C15 CaAl2 (Fd-3m, cubic) by revPBE+D3 -> isotropic shear modulus 49.1 GPa, E (polycrystalline average) 117 GPa, aggregate Poisson's ratio 0.190, elastic stiffness coefficient c11 129 GPa, elastic stiffness coefficient c12 29.8 GPa, elastic stiffness coefficient c13 29.8 GPa [measured: Young's modulus 85.5 GPa (nanoindentation), C11 97 GPa]
palladium hydride (PdH) (Fm-3m, cubic) by r²SCAN+D3 -> a-axis length 4.077 angstrom [measured: a = 4.09 Å (powder, 77 K)]
skutterudite PrRu4P12 by B3LYP -> isotropic shear modulus 105 GPa, E (polycrystalline average) 259 GPa, aggregate Poisson's ratio 0.227, elastic stiffness coefficient c11 290 GPa, elastic stiffness coefficient c12 92.3 GPa, elastic stiffness coefficient c13 92.3 GPa
mercurous sulfate (Hg2SO4) (P2/c, monoclinic) by r²SCAN+D3 -> a-axis length 6.297 angstrom, unit-cell parameter b 4.410 angstrom, length of lattice vector c 8.387 angstrom, unit cell parameter beta 92.39 ° [measured: a = 6.277, b = 4.429, c = 8.36 Å (single crystal, 295 K, single-crystal X-ray diffraction, on the paper's own axes)]